formula & space group & theory & remark & result & expt. \\
\hline
TlTaO3 & Fd-3m & DFT (PBE) & - & volume per atom 16 A^3/atom & - \\
Cs2TlMnCl6 & R-3m & PBE+U & - & max. atomic moment 4.37 Bohr magnetons; μ_0M_s 0.00 T; Fermi-level spin polarization magnitude 0.0 %; energy by which FM order is favored over the best competing order -19 meV per magnetic atom & - \\
TcO3 & Pm-3m & r2SCAN meta-GGA & - & heat of formation -1.4 eV/atom & - \\
BaCoO2 & I-42d & r2SCAN meta-GGA & - & volume per atom 15 A^3/atom & BaCoO2 (P3121): volume = 16.62 Å³/atom (diffraction) \\
Na6BiH2Br & P63/mmc & r2SCAN meta-GGA & - & clamped-ion permittivity ε_∞ computed with the r2SCAN functional 4.91 & - \\
spinel CoMn2O4 & - & r2SCAN meta-GGA & - & volume per atom 11 A^3/atom & - \\
SrZnSbF & P4/nmm & DFT (PBE) & - & volumetric mass density 5.43 g/cm³; energy above the lowest-energy combination of other phases 3 meV per atom; energy of cohesion 3.42 eV/atom; electronic density of states at the Fermi level N(E_F) 0.05 per eV per atom & - \\
LiZnInP2 & P-4m2 & r2SCAN meta-GGA & - & volume per atom 20 A^3/atom & - \\
CuTi3S6 & R-3 & r2SCAN meta-GGA & - & heat of formation -1.4 eV/atom & - \\
Cu4TiS4 & I-42m & HSEsol & - & heat of formation -0.7 eV/atom & - \\
Ba2NCl & R-3m & r2SCAN meta-GGA & - & volumetric mass density 4.84 g/cm³; energy above the lowest-energy combination of other phases -51 meV per atom; energy of cohesion 4.13 eV/atom & - \\
Cs2HgSn & C2 & r2SCAN meta-GGA & - & heat of formation -0.3 eV/atom & - \\
K2CO3 & P63/mmc & r2SCAN meta-GGA & - & volume per atom 16 A^3/atom & K2CO3 (P21/c): volume = 15.71 Å³/atom (diffraction) \\
TiWB4 & P6/mmm & DFT (PBE) & - & magnetic moment per atom 0.0 μ_B/atom & - \\
SrAuSb & P63/mmc & r2SCAN meta-GGA & - & volume per atom 28 A^3/atom & volume = 27.40 Å³/atom (diffraction) \\
cubic TiS2 & - & DFT (PBE) & - & volumetric mass density 3.13 g/cm³; energy above the lowest-energy combination of other phases 23 meV per atom; energy of cohesion 5.08 eV/atom; electronic density of states at the Fermi level N(E_F) 0.04 per eV per atom & TiS2 (P-3m1): cohesive energy = 4.94 eV per atom (heats of formation); TiS2 (hexagonal, P-3m1): density = 3.22 g/cm³ \\
LaCoBeSi2 & I-4m2 & r2SCAN meta-GGA & - & magnetic moment per atom 0.0 μ_B/atom & - \\
C54 TiSi2 & Fddd & r2SCAN meta-GGA & - & heat of formation -0.5 eV/atom & formation enthalpy = -170 kJ/mol (give or take 0.029, by high-temperature calorimetry) \\
LiSrN2 & Pnma & r2SCAN meta-GGA & - & volumetric mass density 3.67 g/cm³; energy above the lowest-energy combination of other phases 153 meV per atom; energy of cohesion 3.68 eV/atom; electronic density of states at the Fermi level N(E_F) 0.28 per eV per atom & - \\
CsK3F4 & I4132 & HSE06 hybrid DFT & - & computed E_gap 7.7 eV & - \\
Sr4MnO5 & R-3m & r2SCAN+U & the magnetic order is undecided & magnetic moment per atom 0.5 μ_B/atom & - \\
Li4NiFe3O8 & C2 & r2SCAN meta-GGA & - & heat of formation -1.8 eV/atom & - \\
Tl3SbS4 & I-43m & r2SCANh & - & computed E_gap 2.2 eV & - \\
LiF & Amm2 & r2SCAN meta-GGA & - & heat of formation -3.1 eV/atom & LiF (Fm-3m): formation enthalpy = -611.7 kJ/mol (298 K) \\
NHCl & P2 & r2SCAN+rVV10 & - & magnetic moment per atom 0.0 μ_B/atom & - \\
Nb2O3 & C2/c & r2SCAN meta-GGA & - & heat of formation -2.4 eV/atom & - \\
NaCoSnO4 & P-6 & r2SCAN meta-GGA & - & magnetic moment per atom 0.0 μ_B/atom & - \\
TlV2O5 & Cc & r2SCAN meta-GGA & - & max. atomic moment 0.62 Bohr magnetons; μ_0M_s 0.00 T; energy by which FM order is favored over the best competing order -6 meV per magnetic atom & - \\
Tl2GeSe3 & P-1 & HSEsol & - & heat of formation -0.4 eV/atom & - \\
YP & F-43m & HSE06 hybrid DFT & - & magnetic moment per atom 0.0 μ_B/atom & - \\
RhAl3 & P63/mmc & the RPA on formation and cohesion (on PBEsol's orbitals) & - & E_f (RPA) -0.65 eV/atom; cohesive energy E_coh from ACFDT-RPA 4.41 eV/atom & - \\
TlV2S4 & Imm2 & r2SCAN meta-GGA & - & shear modulus μ 27 GPa; modulus of elasticity in tension 69 GPa & - \\